First-principles data

When the (001) surface of stishovite (SiO2) in P42/mnm (9.4 Å film) is calculated with LAK, the electron affinity is 3.76 eV. Experimentally, SiO2 (amorphous) has an electron affinity of 0.9 eV (298 K).

We ran PBE+D3(BJ) on Ca3O8P2 in R-3m, no. 166 and found that its energy of formation is -2.98 eV per atom. Experimentally, Ca3O8P2 (phase not stated) has a formation enthalpy of -4125 kJ/mol (298 K).

We ran PBEsol on ordered LiSe0.25S0.75 in P3m1, no. 156 and found that its calculated band gap is 0.64 eV.

When a neutral As vacancy (site 4 of 6) in AlAs6B5 in Pm, no. 6 (24-atom cell, from the pure elements) is calculated with PBEsol (remark: doubtful), the defect formation energy is 1.94 eV.

We ran PBE on the Ru2TaTi(110) surface in P4/mmm, no. 123 (8.7 Å film) (remark: doubtful: it includes the strain energy of another functional's geometry) and found that its surface energy is 2.22 J/m².

We ran BLYP on O-site N (next to 2 Nb) in Ba2FeNbO6 in P4/mmm, no. 123 (16.7% N) and found that its density of states within about 0.4 eV of the Fermi level is 0.300 states/eV per atom, its spin polarisation near the Fermi level is -22.28 %, its net spin moment of the cell is 3.466 μB and its largest spin moment on one atom is 2.712 μB.

We ran r2SCAN on neutral interstitial Pd in Cd3Pd in Pm-3m, no. 221 (32-atom cell, Pd-rich) and found that its defect formation energy is 1.32 eV.

When SiC3 in P-4m2 is calculated with PET-OMAD-S (machine-learned potential) (remark: doubtful: the cell and its end members may not have kept one structure), the energy of mixing from C and Si in the Fd-3m structure is 391.3 meV/atom.

We ran MACE-MPA-0 (machine-learned potential) on Pb4HfTiSn2O12 in I4mm and found that its energy of formation is -2.06 eV per atom.

When Mo-site Ta (site 3 of 3) in ordered W0.25Mo0.75S1.5Se0.5 in Cm, no. 8 (1 in 6) is calculated with r²SCAN+D3(BJ), the lattice constant a is 25.35 Å, the lattice constant b is 3.228 Å, the lattice constant c is 5.588 Å, the mean distance from the doped site to its 6 nearest neighbours is 2.470 Å and the change in volume per atom is 0.474 %.

We ran SevenNet-l3i5 (machine-learned potential) on Au3Pd5 in I4/mmm, no. 139 and found that its volume is 16.4 Å³ per atom.

We ran r2SCAN on W2PN3 in Cm and found that its bulk modulus is 298 GPa.

We ran PET-MAD-S 1.6+D3(BJ) (machine-learned potential) on a sheet of WMoSe4 in Pmma (1 layer) and found that its cleavage energy is 0.44 J/m².

When InGa4N5 in R3m is calculated with PBE0@PBE, the calculated widest gap near the Fermi level is 2.242 eV and the calculated gap between filled and empty levels is 2.242 eV. Experimentally, InGa4N5 (alloy, P63mc) has a band gap of 2.66 eV (film, 45 nm, band-edge photoluminescence peak).

We ran r2SCAN on the GaLiO2(001) surface in I41/amd, no. 141 (6.4 Å film) and found that its electron affinity is 3.97 eV.

We ran WC on PtNiSi2 in Pm and found that its density of states within about 0.4 eV of the Fermi level is 0.296 states/eV per atom.

When the (0001) surface of corundum-type Ti2O3 in R-3c (4.7 Å film) is calculated with PBE, the surface energy is 1.05 J/m².

When a nanosheet of Bi5SbSeTe8 is calculated with HSE06 (remark: doubtful), the ionization potential is 5.71 eV.

When a (0001) film of Si3N4 (about 7 Å thick, with Sb for the outermost N) is calculated with HSE06@PBE, the calculated smallest direct gap is 2.344 eV.

We ran HSE06@PBE on the hexagonal O3Y2(11-20) surface in P-3m1, no. 164 (9.2 Å film) and found that its calculated band gap is 4.13 eV. Measurements on bulk O3Y2 (Ia-3) find a band gap of 5.6 eV (approximate).

We ran PBE on hexagonal Br3CdCs and found that its volume is 37.5 Å³ per atom. When Br3CdCs (P63mc) is measured, the volume is 34.87 Å³/atom (293 K, diffraction).

We ran PBEsol on the (110) surface of Ge in Ia-3 (7.4 Å film, hydrogen-capped) and found that its distance between the film's outermost nuclei other than H is 7.009 Å and its shortest distance between two atoms other than H is 2.411 Å.

When the AgAl2NiRu(110) surface in I4mm, no. 107 (6.3 Å film) is calculated with PBE, the work function is 4.74 eV.

We ran PBEsol on a nanosheet of SSnTe and found that its density of states within about 0.4 eV of the Fermi level is 0.413 states/eV per atom.

When a neutral O vacancy (next to 1 Ir and 2 Ti) in TiIrO4 in Cmmm (24-atom cell, from the pure elements) is calculated with r2SCAN (remark: doubtful: it includes the strain energy of another functional's geometry), the defect formation energy is 3.91 eV.

When the NaSbTe2(11-20) surface in P3m1, no. 156 (7.8 Å film) is calculated with r2SCAN (remark: doubtful: the cells may differ in a second way, such as a distortion that only some of them made, so their differences needn't come from the stated change), the electron affinity is 4.10 eV.

When ordered CdS0.8Se0.2 in Imm2, no. 44 is calculated with PBEsol, the volume is 25.5 Å³ per atom.

When a neutral Ba vacancy in rhombohedral BaO3Ti in R3m, no. 160 (under -1.6% of biaxial strain in the (0001) plane, 35-atom cell) is calculated with PBE, the mean outward shift of the defect site's first shell of neighbours is 0.033 Å and the largest shift of a host atom is 0.095 Å.

When CdScInO4 in R3m is calculated with r2SCAN, the volume is 13.7 Å³ per atom.

When the O4SnTi(100) surface in I-4m2, no. 119 (7.7 Å film) is calculated with PBE, the ionization potential is 7.10 eV.

We ran PBEsol on the (11-20) surface of NaCrSe2 in R-3m (5.6 Å film) and found that its largest spin moment on one atom is 2.927 μB.

We ran PBE0@PBE on InI in Cmcm and found that its calculated band gap is 2.31 eV.